Calculated properties

RuCoPdNi (Pmmm) / DFT-PBEsol / near-Fermi-level density of states (DOS, window half-width ≈ 0.2 eV) 1.435 states/eV per atom / average Fermi velocity 2.459 10⁵ m/s / spin polarisation in the vicinity of the Fermi level -14.46 % / maximum spin magnetic moment on a single atom 1.832 μ_B
Au5Cu (R32, No. 155) / DFT-PBE / near-Fermi-level density of states (DOS, window half-width ≈ 0.2 eV) 0.319 states/eV per atom
WMoSe4 (P-6m2, No. 187), +2.25% isotropic strain within the (0001) plane / rev-vdW-DF2 / calculated band gap Eg 0.68 eV [experiment: Mo0.5W0.5Se2 (monolayer, P63/mmc): optical gap = 1.63 eV (monolayer, 12 K, photoluminescence)]
HfVO4 (Cmmm), -1.5% uniaxial strain along [001] / PBE+U / total magnetic moment per atom 0.17 μ_B/atom
SnH (P42/mmc, No. 131) / DFT-PBE / near-Fermi-level density of states (DOS, window half-width ≈ 0.2 eV) 0.319 states/eV per atom / average Fermi velocity 10.40 10⁵ m/s
Zn4ZrP2Sb2 (P4/mmm) / MACE-MPA-0 (machine-learned potential) / bulk modulus B 72 GPa
Cu2O (Pn-3m), +4.5% shear strain between [001] and [110] / DFT (LDA) / directionally averaged hole effective mass (harmonic mean) 0.449 m_0 [experiment: unstrained Cu2O (cuprite, Pn-3m): hole mass = 0.58 m_e]
NbNBr (Pmn21, No. 31) / SevenNet-0 (machine-learned potential) / heat of formation -0.88 eV per atom
ZrTaCN (P4/mmm, No. 123) / DFT-PBE / lowest Γ-point phonon frequency excluding acoustic modes (imaginary reported as negative) 173.9 1/cm
GaAl3N4 (Pm, No. 6) / PBE0@PBE / calculated band gap Eg 5.37 eV [experiment: Al0.75Ga0.25N (alloy, wurtzite, P63mc): band gap = 5.25 eV (film, 300 K, deep-UV photoluminescence)]
TaNbP2 (Imm2, No. 44) / DFT-PBE / lowest Γ-point phonon frequency excluding acoustic modes (imaginary reported as negative) 157.1 1/cm
HgPSe3 (C2/m, No. 12) / PBE0@PBE / calculated smallest direct gap 2.005 eV
1T-RhTe2 (P-3m1, No. 164), -2.4% isotropic strain within the (0001) plane / PET-MAD-S 1.6 (machine-learned potential) (remark: without LO-TO splitting) / highest-frequency Γ mode without LO–TO splitting 181 1/cm
HfSi5N8 (I-4, No. 82), [001] axis strained uniaxially by +0.8% / DFT-PBEsol / energy relative to the unstrained structure 0.257 meV per atom / tension-positive uniaxial stress 1.063 GPa
ScLuO3 (P3m1, No. 156) / DFT-PBE / cell volume per atom 11.9 A^3/atom
MgZnGaAl3O8 (R3m), -0.8% biaxial strain in the (0001) plane / DFT-PBEsol / effective mass of electrons 0.33 m_0